Simulation summary

## orthorhombic lithium chromium manganese phosphide Li₄CrMn₂P₃ [Cmme, orthorhombic]
r2SCAN meta-GGA results
largest atom-resolved magnetic moment: 3.77 μB
magnetisation μ0M: 0.00 T

## rhombohedral scandium chromite (ScCrO₃) [R3c, rhombohedral]
DFT (PBE) results
largest atom-resolved magnetic moment: 2.25 μB
magnetisation μ0M: 0.00 T
energy gain of the FM state over the most stable alternative spin configuration: -15 meV per magnetic atom
experiment: ScCrO3 (Pnma): ordered moment 2.7 μB (for Cr, at 1.5 K, by neutron diffraction, on a powder)

## Fr2Rb2V3F10 [I4/mmm]
r2SCAN+U results
largest atom-resolved magnetic moment: 2.32 μB
magnetisation μ0M: 0.00 T
energy gain of the FM state over the most stable alternative spin configuration: -22 meV per magnetic atom

## Rh2O3(II)-type Fe2O3 [Pbcn]
r2SCAN+U results
largest atom-resolved magnetic moment: 3.90 μB
magnetisation μ0M: 0.00 T
energy gain of the FM state over the most stable alternative spin configuration: -215 meV per magnetic atom
experiment: Fe2O3 (α, R-3c): ordered moment 4.9 μB (for Fe); Fe2O3 (γ, maghemite, spinel, Fd-3m): saturation magnetisation 0.503 T (298 K, approximate, bulk value)

## orthorhombic copper cobalt oxide Cu₃CoO₄ [Pmma, orthorhombic]
r2SCAN+U results
largest atom-resolved magnetic moment: 2.55 μB
magnetisation μ0M: 0.00 T
energy gain of the FM state over the most stable alternative spin configuration: -95.8 meV per magnetic atom

## orthorhombic cesium vanadium oxide Cs₂VO₃ [Cmcm, orthorhombic]
r2SCAN+U results
remark: the magnetic order is undecided
largest atom-resolved magnetic moment: 0.75 μB
magnetisation μ0M: 0.10 T
energy gain of the FM state over the most stable alternative spin configuration: 0.0 meV per magnetic atom

## orthorhombic lithium cobalt chloride Li₂CoCl₄ [Cmmm, orthorhombic]
r2SCAN meta-GGA results
largest atom-resolved magnetic moment: 2.61 μB
magnetisation μ0M: 0.00 T
energy gain of the FM state over the most stable alternative spin configuration: -2 meV per magnetic atom
experiment: ordered moment 2.1 μB (for Co, 1.5 K, zero-field neutron powder diffraction), saturation moment per atom 0.34 μB (powder, in a saturating field, 2.5 K, SQUID magnetisation at 70 kOe)

## tetragonal nickel tungstate (NiWO₄) [I4₁md, tetragonal]
r2SCAN+U results
remark: the magnetic order is undecided
largest atom-resolved magnetic moment: 1.69 μB
magnetisation μ0M: 0.36 T
energy gain of the FM state over the most stable alternative spin configuration: 0.0 meV per magnetic atom
experiment: NiWO4 (P2/c): ordered moment 2.25 μB (for Ni, by neutron diffraction, on a single crystal)

## tetragonal Ba₂MnSi₂O₇ [P4̄2₁m, tetragonal]
r2SCAN+U results
remark: the magnetic order is undecided
largest atom-resolved magnetic moment: 4.08 μB
magnetisation μ0M: 0.00 T
energy gain of the FM state over the most stable alternative spin configuration: -1 meV per magnetic atom
experiment: ordered moment 4.1 μB (powder, for Mn, neutron diffraction at 0.53 TN)

## Li3GdSb2 [P-3m1]
r2SCAN meta-GGA results
largest atom-resolved magnetic moment: 7.07 μB
magnetisation μ0M: 0.00 T
energy gain of the FM state over the most stable alternative spin configuration: -1 meV per magnetic atom

## rhombohedral lithium superoxide (LiO₂) [R3̄m, rhombohedral]
r2SCAN meta-GGA results
remark: the magnetic order is undecided
largest atom-resolved magnetic moment: 0.32 μB
magnetisation μ0M: 0.00 T
magnitude of the spin polarization at the Fermi level: 0.0 %
energy gain of the FM state over the most stable alternative spin configuration: -2 meV per magnetic atom

## hexagonal Y₇Pt₃ intermetallic [P6₃mc, hexagonal]
r2SCAN meta-GGA results
largest atom-resolved magnetic moment: 0.21 μB
magnetisation μ0M: 0.11 T
magnitude of the spin polarization at the Fermi level: 24 %

## trigonal bismuth manganese selenide Bi₂Mn₂Se₅ [P3̄m1, trigonal]
r2SCAN+rVV10 results
largest atom-resolved magnetic moment: 4.41 μB
magnetisation μ0M: 0.00 T
energy gain of the FM state over the most stable alternative spin configuration: -27 meV per magnetic atom

## cubic iron(III) fluoride (FeF₃) [Im3̄, cubic]
PBE+U results
largest atom-resolved magnetic moment: 4.00 μB
magnetisation μ0M: 0.00 T
energy gain of the FM state over the most stable alternative spin configuration: -179 meV per magnetic atom
experiment: FeF3 (R-3c): saturation magnetisation 0.004 T (300 K, weak net moment of antiferromagnet); FeF3 (pyrochlore, Fd-3m): ordered moment 3.32 μB (for Fe, neutron diffraction)

## monoclinic BaFeTeO₆ [C2, monoclinic]
r2SCAN+U results
remark: the magnetic order is undecided
largest atom-resolved magnetic moment: 3.41 μB
magnetisation μ0M: 0.35 T
energy gain of the FM state over the most stable alternative spin configuration: 0.0 meV per magnetic atom

## CaIrO3-type manganese(III) oxide
r2SCAN+rVV10 results
largest atom-resolved magnetic moment: 3.99 μB
magnetisation μ0M: 0.00 T
energy gain of the FM state over the most stable alternative spin configuration: -49 meV per magnetic atom
experiment: Mn2O3 (Pbca): ordered moment 4.2 μB (for Mn, 2 K, neutron powder diffraction)

## tetragonal barium manganese oxide BaMnO₂ [I4̄2d, tetragonal]
r2SCAN meta-GGA results
largest atom-resolved magnetic moment: 3.85 μB
magnetisation μ0M: 0.00 T
energy gain of the FM state over the most stable alternative spin configuration: -104 meV per magnetic atom

## orthorhombic Li₃CrH₃O [Immm, orthorhombic]
r2SCAN meta-GGA results
largest atom-resolved magnetic moment: 2.23 μB
magnetisation μ0M: 0.00 T
magnitude of the spin polarization at the Fermi level: 0.0 %
energy gain of the FM state over the most stable alternative spin configuration: -130 meV per magnetic atom

## tetragonal Na₂Mn₂OS₂ [I4/mmm, tetragonal]
r2SCAN+rVV10 results
largest atom-resolved magnetic moment: 3.91 μB
magnetisation μ0M: 0.00 T
energy gain of the FM state over the most stable alternative spin configuration: -164 meV per magnetic atom

## monoclinic copper manganese bromide CuMnBr₄ [P2/c, monoclinic]
r2SCAN+U+rVV10 results
largest atom-resolved magnetic moment: 4.41 μB
magnetisation μ0M: 0.30 T
magnitude of the spin polarization at the Fermi level: 100 %
energy gain of the FM state over the most stable alternative spin configuration: 5 meV per magnetic atom

## cubic manganese nickel germanide Mn₅Ni₈Ge₃ [Pm3̄m, cubic]
r2SCAN+rVV10 results
remark: the magnetic order is undecided
largest atom-resolved magnetic moment: 3.82 μB
magnetisation μ0M: 1.40 T
magnitude of the spin polarization at the Fermi level: 44 %
energy gain of the FM state over the most stable alternative spin configuration: 2 meV per magnetic atom

## hexagonal hafnium iron silicide Hf₂Fe₃Si [P6₃/mmc, hexagonal]
r2SCAN meta-GGA results
largest atom-resolved magnetic moment: 2.09 μB
magnetisation μ0M: 0.61 T
magnitude of the spin polarization at the Fermi level: 15 %
energy gain of the FM state over the most stable alternative spin configuration: 10 meV per magnetic atom

## Cu2FeCrS4 [I-42m]
r2SCAN meta-GGA results
largest atom-resolved magnetic moment: 3.39 μB
magnetisation μ0M: 0.16 T
magnitude of the spin polarization at the Fermi level: 100 %
energy gain of the FM state over the most stable alternative spin configuration: -124 meV per magnetic atom

## monoclinic iron chromium fluoride FeCrF₆ [P2₁/c, monoclinic]
HSE06 hybrid DFT results
largest atom-resolved magnetic moment: 4.12 μB
magnetisation μ0M: 0.00 T
energy gain of the FM state over the most stable alternative spin configuration: -58 meV per magnetic atom

## triclinic CoMn(CN)₃ [P1̄, triclinic]
r2SCAN meta-GGA results
largest atom-resolved magnetic moment: 3.94 μB
magnetisation μ0M: 0.11 T
magnitude of the spin polarization at the Fermi level: 12 %
energy gain of the FM state over the most stable alternative spin configuration: -33 meV per magnetic atom

## orthorhombic vanadium dioxide (VO₂) [Pbcn, orthorhombic]
r2SCAN meta-GGA results
largest atom-resolved magnetic moment: 0.87 μB
magnetisation μ0M: 0.40 T
magnitude of the spin polarization at the Fermi level: 100 %
energy gain of the FM state over the most stable alternative spin configuration: 24 meV per magnetic atom

## tetragonal MnSbO₄ [I4₁md, tetragonal]
r2SCAN+U results
remark: the magnetic order is undecided
largest atom-resolved magnetic moment: 3.40 μB
magnetisation μ0M: 0.71 T
magnitude of the spin polarization at the Fermi level: 100 %
energy gain of the FM state over the most stable alternative spin configuration: 2 meV per magnetic atom

## monoclinic sodium iron sulfide Na₃Fe₄S₆ [Cm, monoclinic]
r2SCAN meta-GGA results
largest atom-resolved magnetic moment: 3.05 μB
magnetisation μ0M: 0.00 T
magnitude of the spin polarization at the Fermi level: 0.0 %
energy gain of the FM state over the most stable alternative spin configuration: -203.5 meV per magnetic atom

## Co2O(PO4) [C2/c]
r2SCAN+U results
largest atom-resolved magnetic moment: 2.93 μB
magnetisation μ0M: 0.00 T
energy gain of the FM state over the most stable alternative spin configuration: -113 meV per magnetic atom

## NaCuMnS2 [P2/m]
DFT (PBE) results
largest atom-resolved magnetic moment: 3.64 μB
magnetisation μ0M: 0.00 T
energy gain of the FM state over the most stable alternative spin configuration: -335 meV per magnetic atom

## trigonal scandium osmium chloride Sc₂OsCl₂ [P3̄m1, trigonal]
r2SCAN meta-GGA results
largest atom-resolved magnetic moment: 0.20 μB
magnetisation μ0M: 0.09 T
magnitude of the spin polarization at the Fermi level: 40 %
energy gain of the FM state over the most stable alternative spin configuration: 0.0 meV per magnetic atom

## monoclinic cesium chromium silver arsenide Cs₄CrAgAs₃ [Pm, monoclinic]
r2SCAN+rVV10 results
largest atom-resolved magnetic moment: 3.37 μB
magnetisation μ0M: 0.00 T
energy gain of the FM state over the most stable alternative spin configuration: -79 meV per magnetic atom